Computed values

Crystal	Space group	Case	Method	Remark	Result	lab value
Pb2MgS2Se	P-3m1	-	PET-OMAD-S (machine-learned potential)	-	E$_{f}$ -0.80 eV per atom	-
NaCuAl2O4	R-3m	1 + 1 superlattice	GGA-PBEsol	-	average volume per atom 9.3 Å^3/atom	-
Ga2TaNbO8	Cm	-	SevenNet-l3i5+D3(BJ) (machine-learned potential)	-	bulk modulus B$_{0}$ 170 GPa	-
NaBeAs	P4/nmm	-	GGA-PBEsol	-	hole effective mass m$_{h}$* harmonically averaged over directions 0.267 m_e; shear modulus (VRH average) 32.41 GPa; polycrystalline Young's modulus (Hill) 79.42 GPa; elastic constant C$_{11}$ 121.3 GPa; elastic constant C$_{12}$ 20.31 GPa	-
Pt2IrGe	Fmmm	-	HSE	-	average volume per atom 14.8 Å^3/atom	-
RhAlBr6	C2	-	PET-OMat-S+D3(BJ) (machine-learned potential)	-	lowest optical-branch frequency at the BZ center (negative for an imaginary mode) 71.35 cm-1	-
In$_{4}$GaBAs$_{6}$	C222	-	GGA-PBEsol	-	lowest optical-branch frequency at the BZ center (negative for an imaginary mode) 46.39 cm-1	-
AcCuF$_{6}$	C2/m	at 2.5 GPa	SCAN+rVV10	-	net magnetic moment μ 0.00 μB/atom	-
Ta2Pd	P4/nmm	at 2 GPa	HSE	-	computed electronic band gap 0.00 eV	-
SnSi$_{5}$	Imm2	with the lattice vectors of GeSi$_{5}$	HSE03	-	computed electronic band gap 0.52 eV	-
tetragonal Ba2CuTeO6	#139	-	r²SCAN	doubtful: two programs disagree under PBEsol	unit-cell parameter a 5.601 Å; lattice constant c 8.673 Å; mean NN distance 2.119 Å	-
MgSc$_{2}$InN	P4/mmm	-	r²SCAN	-	electronic DOS in a window of about ±0.2 eV centered on the Fermi energy 0.154 states/eV per atom	-
YPdRhGe$_{2}$	I$\bar{4}$m2	-	r²SCAN	-	E$_{f}$ -0.87 eV per atom	-
wurtzite BeS	P63mc	at 1.5 GPa	HSE06+BSE	-	binding energy of the lowest zero-momentum exciton 0.432 eV; refractive index n at 589 nm with electron-hole interaction 2.491	-
lithium indium oxide (LiInO$_{2}$)	P3m1	-	PET-OMAD-S (machine-learned potential)	without LO-TO splitting	ω$_{max}$(Γ) 580 cm-1	-
Hf$_{2}$Au$_{2}$InGa	P$\bar{4}$m2	-	RPA@r2SCAN	-	mixing energy relative to HfAuIn and HfAuGa in the F$\bar{4}$3m structure 15.86 meV atom⁻¹	-
AuIn$_{2}$SnBi	P3m1	-	GGA-PBEsol	-	electronic DOS in a window of about ±0.2 eV centered on the Fermi energy 0.483 states/eV per atom	-
chalcopyrite copper aluminum ditelluride	-	biaxially strained by +3% in the (100) plane, cell otherwise fixed	TASK	-	computed electronic band gap 2.04 eV	unstrained CuAlTe2 (I-42d): band gap = 2.06 eV (approximate)
NaGeAs	P6$_{3}$mc	-	revTPSS	-	average volume per atom 23.6 Å^3/atom	-
rock-salt titanium carbide	Fm$\bar{3}$m	under uniaxial strain of +2% in the [111] direction, other dimensions fixed	MEAM (force field)	-	elastic strain energy 5.396 meV atom⁻¹; uniaxial stress (tension positive) 7.871 GPa	-
RhCuAl$_{4}$	P4/mcc	-	HSE	without LO-TO splitting	ω$_{max}$(Γ) 367 cm-1	-
cubic CsO$_{4}$Cl	F$\bar{4}$3m	-	RS-DDH	-	computed electronic band gap 10.03 eV	-
TiTa2Mo5	I4/mmm	-	EAM (force field)	-	average volume per atom 16.3 Å^3/atom	-
Ba2Cu2MnO2Se2	I4/mmm	-	r²SCAN	-	lowest optical-branch frequency at the BZ center (negative for an imaginary mode) 20.28 cm-1	-
erbium iron silicide (ErFe2Si2)	I4/mmm, No. 139	-2% biaxial strain in the (001) plane	GGA-PBEsol	-	average volume per atom 14.1 Å^3/atom	-
Al4AsS3	I4/mmm	+3.6% uniaxial strain along [001]	HSEsol	-	computed electronic band gap 0.00 eV	-
Ba$_{2}$CoIn	R3m	-	HSE	without LO-TO splitting	ω$_{max}$(Γ) 157 cm-1	-
Y2ScZn	P4mm	-	r²SCAN	-	electron-phonon resistivity at 300 K 97.2 μΩ-cm	-
yttrium fluoroselenide (YSeF)	P6$_{3}$mc	-	GGA-PBEsol	-	average volume per atom 20.4 Å^3/atom	YSeF (Pnma): volume = 21.28 Å³/atom (diffraction)
Ti$_{3}$MoRh$_{2}$	P4/mmm	-	HSE	-	computed electronic band gap 0.00 eV	-
LuPb	Cmcm	-	LDA	-	average volume per atom 25.9 Å^3/atom	-
Na$_{2}$CdZrO$_{4}$	I$\bar{4}$	-	MACE-MPA-0 (machine-learned potential)	-	lowest optical-branch frequency at the BZ center (negative for an imaginary mode) 111.1 cm-1	-